Simulation summary

SbF3 in Cm
functional: PBE+D3
V/N: 16.6 A^3/atom
experimental value: SbF3 (Ama2): volume 16.76 Å³/atom (diffraction)

MnBrCl in Pmn2$_1$
functional: r2SCAN+U+rVV10
V/N: 24.3 A^3/atom

NiCaGe$_2$ in Cmcm
functional: r2SCAN meta-GGA
V/N: 18.2 A^3/atom

MoAlNa$_2$O$_4$ in C2/m
functional: r2SCAN+U
V/N: 10.3 A^3/atom

lithium orthotitanate in P$\bar{4}$2$_1$c
functional: r2SCAN meta-GGA
V/N: 9.4 A^3/atom

Bi$_2$O$_5$Se in Cc
functional: r2SCAN+rVV10
V/N: 14.3 A^3/atom
experimental value: Bi2O5Se (Aem2): volume 15.91 Å³/atom (293 K, diffraction)

MoTlCs$_2$F$_6$ in Fm$\bar{3}$m
functional: r2SCAN+U
V/N: 20.9 A^3/atom
experimental value: volume 20.72 Å³/atom (diffraction)

Li$_2$KF$_3$ in Cmc2$_1$
functional: r2SCAN meta-GGA
V/N: 12.6 A^3/atom

BiSbTe$_3$ in R3m
functional: r2SCAN+rVV10
V/N: 34.0 A^3/atom

E-phase NiTiSi
functional: r2SCAN meta-GGA
V/N: 13.0 A^3/atom
experimental value: volume 13.19 Å³/atom (diffraction)

Eu2Pd5Au in P4/mmm
functional: r2SCAN meta-GGA
V/N: 18.3 A^3/atom

Fe1 Hf1 O6 Sr2 in No. 120
functional: r2SCAN+U
V/N: 12.6 A^3/atom

Al$_3$Cd$_3$Nb$_3$Zr$_5$ in Pmm2
functional: r2SCAN meta-GGA
V/N: 19.4 A^3/atom

RbAu in Cmcm
functional: GGA-PBE
V/N: 37.9 A^3/atom
experimental value: RbAu (Pm-3m): volume 34.64 Å³/atom (diffraction)

kotoite-type nickel orthoborate
functional: r2SCAN+U
V/N: 9.1 A^3/atom
experimental value: volume 9.07 Å³/atom (diffraction)

AlInTe$_3$ in Cm
functional: r2SCAN meta-GGA
V/N: 39.7 A^3/atom